1. Ni4SiGe3 [Pm, #6], under biaxial strain of +2% in the (001) plane: PET-OMAD-S (machine-learned potential) energy relative to the unstrained structure 6.650 meV per atom, mean in-plane normal stress in the tension-positive convention 4.074 GPa
2. HfSiO4 [P21, #4]: PBEsol (remark: doubtful) mass per unit volume 3.260 g cm⁻³, average nearest-neighbor distance at the 4-coordinate Hf site 1.923 Å [observed: HfSiO4 (zircon type (hafnon), I41/amd): density 6.97 g/cm³ (synthetic)]
3. WCrO6 [P4/mmm]: PBE DOS within ~0.2 eV of EF 0.503 states/eV per atom
4. RuZrN2 [P-6m2]: PW91 formation energy per atom -0.43 eV/atom
5. Fe2AsCl, two-dimensional (2D) nanosheet, uniaxial strain of +1.6% parallel to the shortest primitive vector: PBEsol net spin moment 1.19 μB/atom
6. GaP [R-3m, #166], pressure: 8 GPa: LDA (remark: without LO-TO splitting) maximum zone-center phonon frequency (no LO-TO splitting) 507 cm-1 [observed: GaP (F-43m) at ambient pressure: highest zone-centre phonon 364.2 cm⁻¹ (far-infrared ellipsometry)]
7. ZrTi3O8 [Cm, #8], under biaxial strain of +1.6% in the (100) plane: PET-OMat-S (machine-learned potential) energy relative to the unstrained structure 4.747 meV per atom, mean in-plane normal stress in the tension-positive convention 3.574 GPa
8. La2CdS4 [Fd-3m]: PBE formation energy per atom -1.66 eV/atom